First-principles data

formula & symmetry & system & method & cell volume per atom [Å³/atom] & lab value \\
\hline
Cl1 Cu1 I1 & #2 & P-1 order with 54% unlike pairs & DFT-PBEsol & 25.6 & - \\
NaCl-type HgO & - & - & MACE-MPA-0 (machine-learned potential) & 15.0 & HgO (Imm2): volume = 16.13 Å³/atom (diffraction) \\
Ba2 Ni1 Si2 Zn3 & #156 & - & MACE-MPA-0 (machine-learned potential) & 23.3 & - \\
As1 S4 Sb2 & #166 & - & rVV10 & 23.9 & - \\
Cu3 Ta1 & #225 & - & DFT-r2SCAN & 13.1 & - \\
Ge1 In4 Te3 & #139 & - & MACE-MPA-0 (machine-learned potential) & 29.4 & - \\
Co1 F6 K1 Ni1 & #74 & - & PBE+U & 15.0 & - \\
Be1 Fe2 Si1 & #225 & - & OFR2 & 9.5 & - \\
Co1 Cr8 & #139 & +4.5% biaxial strain in the (001) plane & MEAM (force field) & 12.4 & - \\
Be2 Cu1 In1 Te4 & #121 & - & SevenNet-l3i5 (machine-learned potential) & 27.3 & - \\
MgNiGaO4 & Imma & - & DFT-r2SCAN & 9.9 & - \\
F4 Ir1 & #43 & - & DFT-PBEsol & 13.0 & - \\